Simulation summary

We ran PBE+D3(BJ) on the (11-20) facet of Cd5S3SeTe [R3m, #160] (4.2 Å film) and found that its calculated bandgap is 2.1 eV. We ran MS2 on the (0001) facet of Li3Ga2 [R-3m, #166] (4.6 Å film) and found that its calculated bandgap is 0.0 eV. We ran PBE+D3(BJ) on the (11-20) facet of GaAlN2 [P3m1, #156] (7.9 Å film) and found that its calculated bandgap is 2.2 eV. When TlCl (thallous chloride) [Fm-3m, #225] is calculated with PBE0@PBE, the calculated bandgap is 4.0 eV. In the lab, TlCl (cubic, Pm-3m) shows a band gap of 3.2 eV. When the (1 1 0) facet of zinc-blende aluminum monophosphide [F-43m, #216] (9.7 Å film) is calculated with HSE06@PBE, the calculated bandgap is 1.7 eV. In experiments on bulk AlP (sphalerite, F-43m), the band gap is 2.5 eV (298 K). When a sheet of Sb2S3 (antimony(III) sulfide) [C2/m, #12] (2 layers) is calculated with HSE06@PBE, the calculated bandgap is 1.7 eV. Measurements on bulk Sb2S3 (antimonite, Pnma) find a band gap of 1.7 eV. When a sheet of Ga3Se2S is calculated with HSE06@PBE, the calculated bandgap is 3.1 eV. We ran r2SCAN on the (100) surface of LaGeSi [I-4m2] (6.4 Å film) and found that its calculated bandgap is 0.0 eV. We ran PBE on the (010) surface of In2AlPAs2 [Cm] (6.3 Å film) and found that its calculated bandgap is 0.6 eV. When wolframite InTaO4 [P2/c] is calculated with r2SCAN, the calculated bandgap is 4.3 eV. When the (100) surface of WP2 [C2/m] (7.4 Å film) is calculated with PBEsol, the calculated bandgap is 0.0 eV. Measurements on bulk WP2 (Cmc21) find a band gap of 0 eV (a metal, no gap). When the (1 0 0) facet of CrCS [Pmn21, #31] (7.2 Å film) is calculated with r2SCAN (remark: doubtful: the cell's symmetry or starting geometry may have kept it from a lower structure), the calculated bandgap is 0.0 eV. When the (0 0 1) facet of B1 sodium bromide (14.8 Å film) is calculated with HSE06@PBE, the calculated bandgap is 5.4 eV. In experiments on bulk NaBr (NaCl structure, Fm-3m), the band gap is 7.5 eV. We ran HSE06 on alpha-cristobalite germanium oxide and found that its calculated bandgap is 5.1 eV. Experiment gives GeO2 (rutile, P42/mnm) a band gap of 4.68 eV. When the (0 0 1) facet of rutile titanium(IV) oxide (4.4 Å film) is calculated with LDA, the calculated bandgap is 1.3 eV. In experiments on bulk TiO2 (rutile, P42/mnm), the band gap is 3.03 eV. We ran PBEsol on the (100) surface of BaTa2O6 [Pbam] (6.1 Å film) and found that its calculated bandgap is 2.8 eV. When bulk BaTa2O6 (orthorhombic) is measured, the band gap is 4.1 eV. We ran optB88-vdW on the (11-20) facet of rhombohedral germanium(II) telluride (6.2 Å film) and found that its calculated bandgap is 0.5 eV. Measurements on bulk GeTe (R3m) find an optical gap of 0.8 eV (crystalline, approximate absorption edge, probably Burstein-shifted above the true gap). We ran HSE06 on the (100) surface of YTaO4 [I-4m2] (4.0 Å film) and found that its calculated bandgap is 5.9 eV. In experiments on bulk YTaO4 (phase not stated), the optical gap is 5.1 eV (absorbance spectrum). We ran PBEsol on a (10-10) film of La (lanthanum metal) (about 10 Å thick, with Sc for the outermost La) and found that its calculated bandgap is 0.0 eV. We ran HSE06 on cuprite-type argentous oxide and found that its calculated bandgap is 1.2 eV. Measurements on it find a band gap of 1.2 eV. When Al3BP4 [P-43m, #215] is calculated with HSE06@PBE, the calculated bandgap is 1.8 eV. When the (110) surface of TiS2 [I-42d] (9.5 Å film) is calculated with HSE03, the calculated bandgap is 1.9 eV. In experiments on TiS2 (P-3m1), the band gap is 0.3 eV (give or take 0.1, an indirect gap, at an unstated temperature, by angle-resolved photoemission, on a nearly stoichiometric sample). When In5P2As3 [C2, #5] is calculated with rSCAN, the calculated bandgap is 0.5 eV. In the lab, In5P2As3 (alloy, F-43m) shows a band gap of 0.79 eV (film, 77 K, photoluminescence). We ran LDA on a sheet of Sc2Sb2Se4TeS and found that its calculated bandgap is 0.9 eV. We ran HSE06@PBE on the (11-20) surface of MgHgZn2S4 [P3m1] (7.8 Å film) and found that its calculated bandgap is 3.0 eV. We ran PBEsol on HfSiO4 [Cmmm] and found that its calculated bandgap is 1.8 eV. As measured, HfSiO4 (amorphous) has a band gap of 6.0 eV. We ran PBE on the (1 0 0) facet of Zn5S2Se2Te [I-4m2, #119] (4.0 Å film) and found that its calculated bandgap is 1.8 eV. When HfCl4 (hafnium(IV) chloride) [P2/c, #13] is calculated with GLLB-SC, the calculated bandgap is 6.4 eV. When the (11-20) facet of HgZnBiBr [P3m1, #156] (7.0 Å film) is calculated with PBE, the calculated bandgap is 0.7 eV. We ran r2SCAN on the (0 1 0) facet of Ag2CuSn [Pm, #6] (16.0 Å film) and found that its calculated bandgap is 0.0 eV. When PbGe5 [P21, #4] is calculated with SCAN (remark: doubtful: the gap is so narrow that the bands may be crossed or inverted), the calculated bandgap is 0.1 eV. When the (11-20) facet of In2PAs [R-3m, #166] (5.9 Å film) is calculated with LDA, the calculated bandgap is 0.0 eV.